LuPO4 [I41/a], (001) surface, 5.5 Å film by HSE06 hybrid DFT → computed energy band gap 6.4 eV; vs experiment: bulk LuPO4 (I41/amd): optical gap = 8.6 eV (host exciton creation energy)
Al8CoSc2 [P4/mmm] by MS1 → density of states within about 0.4 eV of the Fermi energy 0.314 states/eV per atom